First-principles data

r²SCAN predicts that Be2 N2 Zn1 in P2/m has a volume per atom of 8.2 Å³/atom.

r²SCAN gives Co2 Re1 Sn1 in Fm-3m a volume per atom of 14.1 Å³/atom.

GGA-PBE gives Au2 Er7 Te2 in Imm2 a volume per atom of 27.3 Å³/atom. As measured, Au2 Er7 Te2 (C2/m) has a volume of 26.43 Å³/atom (293 K, diffraction).

r²SCAN gives LiLaTi2O6 in Pmc21 a volume per atom of 11.5 Å³/atom.

GGA-PBE predicts that Gd4 P2 Se3 in Immm has a volume per atom of 27.2 Å³/atom.

r²SCAN gives MgGeP2 in I-42d a volume per atom of 22.1 Å³/atom.

r²SCAN gives Br6 Cs2 Li1 Sc1 in P-3m1 a volume per atom of 33.2 Å³/atom.

optB88-vdW gives Se6 Sn1 Zr2 in P-31m a volume per atom of 26.4 Å³/atom.

r²SCAN predicts that Ba2 In7 Rh9 in P6/mmm has a volume per atom of 20.6 Å³/atom.

r2SCAN+rVV10 gives tetragonal LiYO2 in I41/amd a volume per atom of 12.6 Å³/atom. In the lab, LiYO2 (P21/c) shows a volume of 12.87 Å³/atom (diffraction).

r²SCAN predicts that Ca1 O6 Sb2 in P63/mcm has a volume per atom of 13.6 Å³/atom. In the lab, Ca1 O6 Sb2 (P-31m) shows a volume of 13.27 Å³/atom (294 K, diffraction).

r2SCAN+U predicts that NaCuNiF6 in P-31c has a volume per atom of 11.1 Å³/atom.

r²SCAN gives Au2 Ge2 Th1 in C2/m a volume per atom of 20.8 Å³/atom.

GGA-PBE gives KH2F2(BF4) in C2 a volume per atom of 15.3 Å³/atom.

r²SCAN gives F3 Sn1 in Fm-3m a volume per atom of 20.6 Å³/atom.

r2SCAN+D4 predicts that dimorphite (As4S3) in Pnma has a volume per atom of 26.5 Å³/atom. In experiments on it, the volume is 26.08 Å³/atom (diffraction).

GGA-PBE gives Ni1 Ta2 W2 in I4/mmm a volume per atom of 15.9 Å³/atom.

GGA-PBE predicts that N1 Nd1 in Fm-3m has a volume per atom of 17.2 Å³/atom. Experimentally, it has a volume of 17.08 Å³/atom (diffraction).

r2SCAN+rVV10 gives Ca(SH)2 in P-3m1 a volume per atom of 19.0 Å³/atom.

r²SCAN gives Mn1 Rh1 in Pnma a volume per atom of 13.9 Å³/atom. Experimentally, Mn1 Rh1 (Pm-3m) has a volume of 14.20 Å³/atom (diffraction).

r²SCAN gives Cd1 Hf1 in P4/mmm a volume per atom of 20.8 Å³/atom.

HSEsol gives Ac1 K1 S4 Si1 in P21/m a volume per atom of 26.4 Å³/atom.

r²SCAN gives H2 O1 Si1 in P21/m a volume per atom of 13.8 Å³/atom.

r²SCAN predicts that Cs1 Fe1 Mn1 S3 in C2221 has a volume per atom of 26.9 Å³/atom.

r2SCAN+U gives Co1 F6 Rb3 in P21/c a volume per atom of 18.3 Å³/atom.

r2SCANh predicts that Ba3 Hg1 O9 Ta2 in P-3m1 has a volume per atom of 14.8 Å³/atom.

r²SCAN predicts that Cd1 Fe2 S4 in Pc has a volume per atom of 22.6 Å³/atom.

r²SCAN predicts that ScIr4Zn3 in Cmmm has a volume per atom of 14.2 Å³/atom.

r²SCAN gives Rb3Ir4Te8 in P2/m a volume per atom of 31.1 Å³/atom.

r2SCAN+rVV10 predicts that Hf1 P2 Sr1 in R-3m has a volume per atom of 22.5 Å³/atom.

r²SCAN predicts that Pt3Ge in P4/mbm has a volume per atom of 15.3 Å³/atom.

r2SCAN+rVV10 predicts that MgSO4·H2O in C2/c has a volume per atom of 9.7 Å³/atom. Experiment gives it a volume of 9.85 Å³/atom (193 K, diffraction).